Within PBE+D3, SnSi3O8 [Immm] (remark: doubtful: it includes the strain energy of another functional's geometry) is found to have a heat of formation of -2.34 eV/atom.
Within PBE, beta-quartz GeO2 [P6222] (at 12 GPa) is found to have an electron band mass of 0.42 mₑ.
CoAgO4 [Amm2] was studied in rev-vdW-DF2, where its heat of formation equals -0.29 eV/atom.
Within PBEsol, MgSiP2 [Pna21] (remark: without LO-TO splitting) is found to have a highest phonon wavenumber at q = 0 (without LO–TO splitting) of 493 cm⁻¹.
HfSi4C5 [R3m] was studied in PBE, where its electron band mass equals 0.94 mₑ.
FeS [P4/nmm] (-0.8% biaxial strain in the (001) plane) was studied in PBE+D3(BJ), where its strain perpendicular to the (001) plane equals 0.845 %.
Within HSE06@PBE, AsSi2TaO8 [I-4m2] is found to have a theoretical VBM–CBM gap of 3.65 eV.
VNbC2 [Imma] was studied in WC (remark: doubtful: it includes the strain energy of another functional's geometry), where its heat of formation equals -0.53 eV/atom.
CaGe3Se2S2 [P4/mmm] was studied in PET-MAD-S 1.6 (machine-learned potential), where its Hill shear modulus equals 37.92 GPa, its VRH-averaged elastic modulus E equals 94.80 GPa, its c11 equals 158.0 GPa, its c12 equals 15.96 GPa, its c13 equals 14.90 GPa and its c33 equals 161.2 GPa.
Within rSCAN, β-CrPO4 (+3% biaxial strain in the (001) plane, other dimensions held) (remark: not the ground state) is found to have a magnetic moment per atom of 0.50 Bohr magnetons per atom.
Bi2ScAlO6 [P4/mmm] (at 4 GPa) was studied in TPSS (remark: doubtful), where its hole effective mass (harmonic mean over directions) equals 1.403 mₑ.
Within PBEsol, SnTiN2 [Ima2] is found to have a density of 5.453 g/cm3, a mean NN distance of 1.996 Å, a unit-cell parameter a of 5.830 Å, a b of 7.861 Å, a c-axis lattice parameter of 5.172 Å and an average of the 4 shortest interatomic distances from the Ti site of 1.927 Å.
FeB-type TiSi [Pnma] was studied in WC, where its theoretical VBM–CBM gap equals 0.00 eV. Experiment gives it a band gap of 0 eV (metallic, no gap).
perovskite CsCaF3 was studied in GW (G₀W₀@PBE), where its theoretical VBM–CBM gap equals 10.40 eV.
Within PBE, InScN2 [P-4m2] is found to have a density of 5.081 g/cm3, a mean NN distance of 2.133 Å, a unit-cell parameter a of 3.535 Å, a c-axis lattice parameter of 4.910 Å and an average of the 4 shortest interatomic distances from the Sc site of 2.112 Å.
Within r2SCANh, wurtzite CuCl [P63mc] (+1.6% uniaxial strain along [1-100]) is found to have a theoretical VBM–CBM gap of 1.86 eV. Measurements on unstrained CuCl (γ, cubic) find a band gap of 3.4 eV (direct, at low temperature).
Within PBEsol, CdMn4S5 [R-3m] (+0.75% biaxial strain in the (0001) plane) is found to have a magnetic moment per atom of 1.70 Bohr magnetons per atom.
Within MACE-MPA-0 (machine-learned potential), Mn3Fe2O5 [R-3m] is found to have a lowest optical phonon frequency at Γ (imaginary shown as negative) of 61.11 cm⁻¹.
Zr4HgGeC2 [P-6m2] was studied in PET-MAD-S 1.6 (machine-learned potential), where its lowest optical phonon frequency at Γ (imaginary shown as negative) equals 58.54 cm⁻¹.
zinc-blende SiSn was studied in HSE06, where its theoretical VBM–CBM gap equals 1.10 eV.
Within PBE, AuCrS2 [P-3m1] (remark: doubtful) is found to have a density of states within about 0.2 eV of the Fermi energy of 0.125 states/eV per atom and a spin polarization ratio near the Fermi energy of 65.84 %.
Nb2CoInS2 [Pm] was studied in PET-OMat-S (machine-learned potential) (remark: without LO-TO splitting), where its highest phonon wavenumber at q = 0 (without LO–TO splitting) equals 379 cm⁻¹.
Within PBE, Ag3SbO4 [P-43n] is found to have a density of 6.619 g/cm3, a mean NN distance of 2.101 Å, a unit-cell parameter a of 6.346 Å and an average of the 4 shortest interatomic distances from the Sb site of 1.929 Å.
ZrSnSSe3 [P3m1] (+1% biaxial strain in the (0001) plane) was studied in LDA, where its energy difference ΔE with respect to the unstrained lattice equals 2.322 meV/atom and its average in-plane stress (tensile positive) equals 1.462 GPa.
Within PBE, AlGaO3 [R3c] (+3.6% biaxial strain in the (0001) plane) is found to have an electron band mass of 0.28 mₑ.
SbB3N4 [Pmm2] was studied in PBE+D3(BJ), where its density equals 3.333 g/cm3, its mean NN distance equals 1.481 Å, its unit-cell parameter a equals 2.638 Å, its b equals 6.461 Å, its c-axis lattice parameter equals 6.144 Å and its average of the 3 shortest interatomic distances from the Sb site equals 2.233 Å.
Hg3ZnCdSeTe4 [Cm] (+2.4% biaxial strain in the (010) plane) was studied in AM05, where its energy difference ΔE with respect to the unstrained lattice equals 8.416 meV/atom and its average in-plane stress (tensile positive) equals 1.717 GPa.
Within PBEsol, FeSn2 [Fmmm] (-1% uniaxial strain along [001]) is found to have a cell volume per atom of 18.0 Å³ per atom. Experiment gives unstrained FeSn2 (I4/mcm) a volume of 18.97 Å³/atom (diffraction).
Within r2SCAN, Pb2Si [Imm2] (-0.75% uniaxial strain along [100]) is found to have a density of states within about 0.2 eV of the Fermi energy of 0.168 states/eV per atom, an energy difference ΔE with respect to the unstrained lattice of 0.335 meV/atom and a uniaxial tensile stress (negative in compression) of -0.301 GPa.
Within GFN1-xTB (tight binding), 2H-GaP (-1% biaxial strain in the (10-10) plane) (remark: without LO-TO splitting) is found to have a highest phonon wavenumber at q = 0 (without LO–TO splitting) of 325 cm⁻¹. Measurements on unstrained GaP (zincblende, F-43m) find a highest zone-centre phonon of 365 cm⁻¹ (quoted experimental phonon frequency).
Si6GeSn5 [Cm] was studied in LDA, where its cell volume per atom equals 26.7 Å³ per atom.
SnSi3C4 [P3m1] (+1.5% biaxial strain in the (0001) plane) was studied in RPBE+D3(BJ), where its theoretical VBM–CBM gap equals 1.43 eV.